Computed values

With DFT-r2SCAN, we obtain for a (001)-oriented surface of Al4Au3Ca2Ga [#115] (top layer Au, then 2 Al) a work function of 4.64 eV.
With r²SCAN with HSE06 band edges, we obtain for Ni on the Mg site (Ni_{Mg}) in MgSe4Zn3 [#121] a transition level above valence band (+1/0) of 0.42 eV, a transition level below conduction band (+1/0) of 2.25 eV, a transition level above valence band (0/-1) of 2.07 eV and a transition level below conduction band (0/-1) of 0.60 eV.
Calculations on a (10-11)-oriented surface of Sb4Te3 [#166] (top layer Te, then Sb) with r²SCAN+rVV10 yield an outer atoms move out from slab middle (Te) of -0.01 Å.
With r²SCAN+U, we obtain for a neutral vacancy on the Mn sublattice (V_{Mn}) in GdFeO3-type BiMnO3 (μ_Mn at the Mn-rich limit) a formation energy of 3.33 eV.
Calculations on a vacancy on the Hg sublattice (V_{Hg}) in HgMgS4Zn2 [#121] (in the growth limit that most favours this defect) with r²SCAN with HSE06 band edges (remark: further charges may be stable) yield a formation energy with Fermi level at valence band top (charge +4) of 1.55 eV, a formation energy with Fermi level at valence band top (charge +2) of 1.28 eV, a formation energy with Fermi level at valence band top (charge 0) of 2.50 eV, a formation energy with Fermi level at valence band top (charge -1) of 3.23 eV and a formation energy with Fermi level at valence band top (charge -2) of 4.56 eV.
With r²SCAN+rVV10, we obtain for a (01-12)-oriented surface of Ga7Te10 [#155] (top layer 2 Ga, then Te, from the bulk band edges) an ionization energy of 4.87 eV.
Calculations on a (10-11)-oriented surface of La5O13Si3 [#176] (top layer a half layer of O, then La, O, a half layer of O and LaSiO, from the bulk band edges) with DFT-r2SCAN yield an ionization energy of 2.46 eV.
Calculations on a (001)-oriented surface of N3Sr2V [#15] (top layer N, then Sr, from the bulk band edges) with DFT-HSE06 yield an electron affinity of 1.94 eV.
Calculations on a vacancy on the O sublattice (V_{O}) in klebelsbergite (H2O10SSb4) (site 4a: 0.12 0.49 0.59) with r²SCAN with HSE06 band edges (remark: further charges may be stable) yield a transition level above valence band (+2/0) of 2.16 eV, a transition level below conduction band (+2/0) of 2.49 eV, a transition level above valence band (0/-2) of 3.04 eV and a transition level below conduction band (0/-2) of 1.60 eV.
Calculations on Ti hopping between interstitial positions in bixbyite In2O3 (net charge +4) with DFT-HSE06 (remark: In r2SCAN a form with the displaced host atom further from the guest, or the host further rearranged, lies up to 0.2 eV below the lowest compact form) yield a migration barrier (in all three dimensions) of 1.11 eV.
Calculations on Hf hopping between interstitial positions in zinc-blende SeZn (doubly positive) with DFT-r2SCAN yield a migration barrier (in all three dimensions) of 0.73 eV.
With DFT-r2SCAN, we obtain for a (100)-oriented surface of LaN4PZn2 [#121] (top layer 2 N, then LaZn2P, from the bulk band edges) an ionization energy of 5.85 eV.
Calculations on the (011) surface of PbS [Pnma] (ending in S over Pb, from the bulk band edges) with r²SCAN+rVV10 yield an electron affinity of 3.50 eV. As measured, PbS (Fm-3m) has an electron affinity of 4.6 eV (300 K).
Calculations on a (010)-oriented surface of Ba3In2O16P4 [#14] (top layer 2 O, then O, from the bulk band edges) with DFT-r2SCAN yield an ionization energy of 6.78 eV.
With DFT-r2SCAN, we obtain for C-type Lu2O7Si2 a calculated least direct gap of 5.31 eV. Experiment gives it an optical gap of 7.15 eV (10 K, exciton peak in synchrotron VUV luminescence excitation).
Calculations on a (110)-oriented surface of FeO7P2Rb [#14] (top layer O, then a half layer of Rb2O2 and Rb, from the bulk band edges) with DFT-HSE06 yield an ionization energy of 7.81 eV.
With DFT-r2SCAN, we obtain for BaAl4S7 [Pmn21] a calculated band gap of 3.58 eV.
Calculations on Nb on the Mo site (Nb_{Mo}) in MoSe4W [#187] (in the growth limit that most favours this defect) with r²SCAN+rVV10 with HSE06 band edges yield a formation energy with Fermi level at valence band top (charge 0) of 0.29 eV and a formation energy with Fermi level at valence band top (charge -1) of 0.38 eV.
With DFT-r2SCAN, we obtain for a (11-1)-oriented surface of CaF6Nb [#12] (top layer F, then CaNbF4) an outer atoms move out from slab middle (F) of -0.02 Å.
With DFT-r2SCAN, we obtain for a (001)-oriented surface of Ge2LaRh2 [#139] (top layer a half layer of La, then Ge) a surface energy of 1.20 J/m².
With r²SCAN with HSE06 band edges, we obtain for a native O interstitial (O_{i}) in post-aragonite BaCO3 (remark: further charges may be stable) a unpaired electrons (charge 0) of 0.00, a unpaired electrons (charge -1) of 1 and a unpaired electrons (charge -2) of 0.00.
Calculations on Se3Sn2Te [#6] with r²SCAN+rVV10 yield an exfoliation energy of 17.3 meV/Å², an exfoliation energy of 76 meV/atom and a layer step in vacuum level of 0.25 eV.
Calculations on the (011) surface of Sc5As2Se [Pnma] (ending in As over Sc) with DFT-r2SCAN yield a tensile surface stress averaged over directions of 1.4 N/m.
Calculations on a (10-11)-oriented surface of O6RuSrTa [#149] (top layer O, then O and Ru, from the bulk band edges) with DFT-r2SCAN yield an ionization energy of 6.73 eV.
With r²SCAN+U, we obtain for a (111)-oriented surface of Mg2NiO3 [#12] (top layer MgNiO2, then Mg2O2) an outer atoms move out from slab middle (Mg) of -0.08 Å, an outer atoms move out from slab middle (O) of -0.01 Å and an outer atoms move out from slab middle (Ni) of -0.09 Å.
Calculations on a vacancy on the S sublattice (V_{S}) in S3Sr2Zn [#62] (direct coordinates 0.37 0.25 0.57, Wyckoff symbol 4c) with DFT-HSE06 (remark: further charges may be stable) yield a transition level above valence band (+2/+1) of 1.81 eV, a transition level below conduction band (+2/+1) of 1.57 eV, a transition level above valence band (+1/0) of 1.88 eV and a transition level below conduction band (+1/0) of 1.50 eV.
Calculations on a (112)-oriented surface of Ag2Cu2O3 [#141] (top layer a half layer of AgCuO2, then AgCuO, from the bulk band edges) with DFT-r2SCAN yield an ionization energy of 5.37 eV.
Calculations on a native Sn interstitial (Sn_{i}) in LiNbO3-type O3SnZn [#161] with DFT-HSE06 (remark: further charges may be stable) yield a transition level above valence band (+1/0) of 3.13 eV and a transition level below conduction band (+1/0) of 0.01 eV.
Calculations on petedunnite (CaO6Si2Zn) [#15] with DFT-r2SCAN yield a volume of 11.1 Å³ per atom. When it is measured, the volume is 11.10 Å³/atom (298 K, diffraction).
Calculations on the (010) surface of Ca3Ge2As4 [P21/c] (ending in Ca2As2 over Ge, from the bulk band edges) with DFT-r2SCAN yield an electron affinity of 3.46 eV.
With DFT-r2SCAN, we obtain for a (100)-oriented surface of iridarsenite (As2Ir) [#14] (top layer As, then Ir, from the bulk band edges) an ionization energy of 5.31 eV.
With r²SCAN+rVV10 with HSE06 band edges, we obtain for a H interstitial defect (H_{i}) in orthorhombic PSi [#36] (in the growth limit that most favours this defect) a formation energy with Fermi level at valence band top (charge +1) of 0.38 eV and a formation energy with Fermi level at valence band top (charge -1) of 2.96 eV.